Computed values

Q: What does MACE-MPA-0 (machine-learned potential) give for Pb2SnTiO6 (space group Pmm2) (remark: without LO-TO splitting)?
A: The highest-frequency Γ mode without LO–TO splitting is 680 cm^-1.

Task: estimate the SevenNet-0 (machine-learned potential) result for B1 scandium nitride (fixed HfN cell) (remark: without LO-TO splitting).
Answer: highest-frequency Γ mode without LO–TO splitting 204 cm^-1
Experiment gives ScN (Fm-3m) a highest zone-centre phonon of 340.7 cm⁻¹ (film, spectroscopic ellipsometry).

Task: estimate the BLYP result for anatase-type zirconia ((001) biaxial strain, ε = +2%) (remark: without LO-TO splitting).
Answer: highest-frequency Γ mode without LO–TO splitting 541 cm^-1
In the lab, unstrained ZrO2 (monoclinic, P21/c) shows a highest zone-centre phonon of 753 cm⁻¹ (powder, Raman spectroscopy).

Q: What does SevenNet-l3i5 (machine-learned potential) give for SrCd2As2 (space group P-3m1) (remark: without LO-TO splitting)?
A: The highest-frequency Γ mode without LO–TO splitting is 145 cm^-1.

Q: What does PET-OMAD-S (machine-learned potential) give for Li2PbNSb (space group P4/mmm) (remark: without LO-TO splitting)?
A: The highest-frequency Γ mode without LO–TO splitting is 354 cm^-1.

Task: estimate the GFN1-xTB (tight binding) result for indium nitride (space group F-43m) ((111) biaxial strain, ε = +1%) (remark: without LO-TO splitting).
Answer: highest-frequency Γ mode without LO–TO splitting 421 cm^-1
As measured, InN (F-43m) has a highest zone-centre phonon of 457 cm⁻¹ (film, Raman scattering).

Q: What does DFT-PBEsol give for zinc-blende aluminum phosphide (space group F-43m) (uniaxial strain ∥ [110]: +1.6%, transverse dimensions constant) (remark: without LO-TO splitting)?
A: The highest-frequency Γ mode without LO–TO splitting is 429 cm^-1.
As measured, unstrained AlP (zincblende, F-43m) has a zone-centre TO phonon of 54.5 meV.

Q: What does DFT-PBEsol give for Sr2Mg3As2O2 (space group I4/mmm) (remark: without LO-TO splitting)?
A: The highest-frequency Γ mode without LO–TO splitting is 465 cm^-1.

Q: What does MACE-MPA-0 (machine-learned potential) give for zinc metasilicate (space group R32) (remark: without LO-TO splitting)?
A: The highest-frequency Γ mode without LO–TO splitting is 784 cm^-1.

Q: What does PET-OMAD-S (machine-learned potential) give for CuPt-ordered In2PAs (space group R3m) (remark: without LO-TO splitting)?
A: The highest-frequency Γ mode without LO–TO splitting is 305 cm^-1.

Q: What does PBE+D3(BJ) give for LiAu2 (space group P6/mmm) (remark: without LO-TO splitting)?
A: The highest-frequency Γ mode without LO–TO splitting is 217 cm^-1.

Q: What does DFT-PBEsol give for GaAlO3 (space group R32) ((0001) biaxial strain, ε = +0.5%) (remark: without LO-TO splitting)?
A: The highest-frequency Γ mode without LO–TO splitting is 693 cm^-1.